{"compound": "PdY", "space_group": "Cmcm, No. 63", "method": "DFT-HSE06", "mean atomic volume [A^3/atom]": 22}
{"compound": "Ag7Sn", "space_group": "Fm-3m, No. 225", "system": "biaxially strained by +0.5% in the (111) plane", "method": "DFT-r2SCAN", "mean atomic volume [A^3/atom]": 18}
{"compound": "AuNi", "space_group": "P4/nmm, No. 129", "system": "at 2 GPa", "method": "PET-OMat-S (machine-learned potential)", "mean atomic volume [A^3/atom]": 14}
{"compound": "hexagonal SZn", "measured": "volume = 19.81 Å³/atom (diffraction)", "method": "r²SCAN+D3(BJ)", "mean atomic volume [A^3/atom]": 19}
{"compound": "In4AuAs5", "space_group": "Imm2", "method": "DFT-r2SCAN", "mean atomic volume [A^3/atom]": 28}
{"compound": "C5HfSi2Ta2", "space_group": "P3m1, No. 156", "method": "DFT-r2SCAN", "mean atomic volume [A^3/atom]": 13}
{"compound": "Ge5SSe2Te2", "space_group": "I4mm", "method": "rev-vdW-DF2", "mean atomic volume [A^3/atom]": 24}
{"compound": "As2In5P2Sb", "space_group": "Cm, No. 8", "system": "-0.8% uniaxial deformation along [100]", "method": "PET-OMAD-S (machine-learned potential)", "mean atomic volume [A^3/atom]": 28}